monoclinic aluminum niobate (C2/m), (001) facet, film 6.2 angstroms in thickness by HSE06@PBE -> ionization potential 8.10 eV
tetragonal TiHfCN (I-4m2), neutral vacant nitrogen site (next to 4 Hf and 2 Ti), supercell size: 32 atoms, reference: pure elements by r2SCAN (remark: doubtful) -> formation energy 3.97 eV
trigonal cadmium manganese telluride (CdMnTe2) (P-3m1) by PBE (remark: not the ground state) -> lattice constant a 4.241 Å, lattice constant c 6.890 Å, density 6.538 g/cm³, mean distance to the nearest neighbour 2.958 Å, shortest distance between two atoms 2.920 Å
cubic actinium (Ac) (Fm-3m), (110) facet, film 7.8 angstroms in thickness by LDA -> work function 2.98 eV
monoclinic Y4HfTi2SnO14 (C2/m) by LDA (remark: doubtful: it includes the strain energy of another functional's geometry) -> formation energy -3.63 eV per atom
NbTiN2 (P-3m1), (10-10) surface, 7.6 Å film by AM05 (remark: doubtful: it includes the strain energy of another functional's geometry) -> surface energy 2.12 J/m²
antimony triselenide (Sb2Se3), free-standing 2D crystal by HSE06@PBE -> electron affinity 4.22 eV
rhombohedral LaGaO3 (R-3c) by HSE06 -> calculated band gap 5.54 eV [experiment: LaGaO3 (orthorhombic perovskite, Pnma): band gap 4.4 eV]
orthorhombic LiNO2 (Imm2), (110) facet, film 13.9 angstroms in thickness by PBEsol -> electron affinity 4.23 eV
cubic RbCdF3 (Pm-3m), neutral Rb vacancy, 40-atom cell by PBEsol (remark: doubtful) -> net spin moment of the cell 0.229 μB, largest spin moment on one atom 0.008 μB
rocksalt yttrium nitride by PBE -> volume 14.8 Å³ per atom [experiment: volume 14.50 Å³/atom (diffraction)]
metacinnabar (mercury sulfide), (110) facet, film 10.4 angstroms in thickness by PW91 -> ionization potential 5.53 eV [experiment: HgS (phase not stated): ionisation energy 5.9 eV (photoelectric threshold)]
antifluorite Li2S (Fm-3m), (111) surface, 13.2 Å film by MACE-MPA-0+D3(BJ) (machine-learned potential) -> surface energy 0.64 J/m²
hexagonal silica (SiO2) (P6_322), boron-on-silicon substitution, 1 of 12 replaced by PBEsol -> lattice constant a 5.011 Å, lattice constant c 8.506 Å, change in volume per atom -3.680 %
hexagonal BaAlBO3F2 (P-62c), lanthanum-on-barium substitution, doped with 16.7% lanthanum by r2SCAN -> lattice constant a 4.880 Å, lattice constant c 9.315 Å, mean distance from the doped site to its 12 nearest neighbours 2.855 Å, change in volume per atom -0.681 %
Cs2BrI (P4/mmm), (110) surface, 12.4 Å film by PBEsol -> surface energy 0.14 J/m²
cubic palladium ditelluride (PdTe2) (Pa-3), (001) facet, film 6.8 angstroms in thickness by PBEsol -> ionization potential 4.94 eV
monoclinic titanium vanadium silicide (TiVSi4) (P2_1/m), (010) facet, film 5.3 angstroms in thickness by PBE -> surface energy 1.53 J/m²
cubic intermetallic Ta3Ti (Fm-3m), (110) facet, film 7.0 angstroms in thickness by PBE -> surface energy 2.18 J/m²
orthorhombic intermetallic TaW2Mo (Cmm2), (010) facet, film 11.3 angstroms in thickness by PBE (remark: doubtful: it includes the strain energy of another functional's geometry) -> surface energy 2.91 J/m²
trigonal Cd2SeTe (P3m1), (11-20) facet, film 9.1 angstroms in thickness by MS2 -> ionization potential 5.75 eV
tetragonal intermetallic TiCo2Al (P4/mmm), (110) facet, film 4.1 angstroms in thickness by PBEsol -> density of states within about 0.2 eV of the Fermi level 0.892 states/eV per atom
Mg2SnGeO6 (Cm) by PBEsol (remark: doubtful: this method may have relaxed the cell to another structure than the given one) -> mean electron effective mass 0.28 electron masses
CuAu-ordered AlGaN2 (P-4m2) by PBEsol -> elastic Debye temperature 725.1 K
hexagonal intermetallic Be2Cr (P6_3/mmc), (10-10) facet, film 10.9 angstroms in thickness by LDA (remark: doubtful) -> work function 4.87 eV
M'-type yttrium tantalate, neutral vacant yttrium site, 24 atoms per supercell by HSE06@PBE -> calculated widest gap near the Fermi level 3.386 eV, calculated gap between filled and empty levels 0.951 eV, net spin moment of the cell 3 μB, largest spin moment on one atom 0.311 μB [experiment: YTaO4 (P2/c): optical gap 5.1 eV (at an unstated temperature, from absorption and luminescence, on a powder)]
orthorhombic Lu2FeNi3B4C2 (C222) by PBE -> calculated band gap 0.00 eV
CuAu-type NiPt, palladium-on-platinum substitution, 1 of 16 replaced by PET-OMat-S (machine-learned potential) -> substitution energy 0.21 eV
trigonal Al3P2As (P3m1), neutral copper interstitial defect, 24 atoms per supercell by HSE06 -> calculated gap between filled and empty levels 0.000 eV
tetragonal intermetallic NaYBi (I4/mmm), (100) facet, film 9.0 angstroms in thickness by WC (remark: doubtful: it includes the strain energy of another functional's geometry) -> surface energy 0.87 J/m²
orthorhombic intermetallic NiFe (Pmma), (001) facet, film 4.3 angstroms in thickness by EAM (force field) (remark: doubtful) -> surface energy 1.65 J/m²
tantalum (Ta), (111)-cut slab, ca. 10 Å thick, outermost tantalum exchanged for niobium by LDA -> work function 3.55 eV